First-principles data

[r²SCAN0] Sb2Se3 in Pnma, sheet, 1 layer: electron affinity = 3.87 eV; vs measured: Sb2Se3 (Pnma): electron affinity = 4.15 eV
[rSCAN] AlN, (11-20) surface slab, thickness t ≈ 11 Å: electron affinity = 2.61 eV
[LDA] Ta2AsP (010) in Imm2, 3.4-Å-thick slab: electron affinity = 5.02 eV
[HSE06+D3(BJ)] cubic Mg2Ge (111), 14.7-Å-thick slab: electron affinity = 2.64 eV
[r2SCAN] Ag2AlGaAs2I2 in C2, (100) surface, 15.3 Å film: electron affinity = 4.20 eV
[r²SCAN+D3(BJ)] Mo2S3Se in Pm, atomically thin sheet, 4 ML (remark: doubtful): electron affinity = 5.76 eV
[PBEsol] YPO4, (100) surface slab, ~10 Å thick, outermost O replaced by S: electron affinity = 2.70 eV
[PBEsol] Cd2SeTe in P3m1, (11-20) surface, 8.9 Å film: electron affinity = 4.07 eV
[LDA] In2AlSb3 (11-20) in P3m1, 4.5-Å-thick slab: electron affinity = 3.94 eV
[PBE0@PBE] alpha-GeSe in Pnma, sheet, 4 layers: electron affinity = 3.24 eV; vs measured: GeSe (Pnma): electron affinity = 4.27 eV (ionisation energy less the band gap)
[PBEsol] 2H-GaSb (11-20), 6.5-Å-thick slab: electron affinity = 4.50 eV; vs measured: GaSb (cubic, F-43m): electron affinity = 4.06 eV (300 K)
[AM05] Ga3AlN4 (11-20) in P3m1, 6.3-Å-thick slab: electron affinity = 3.61 eV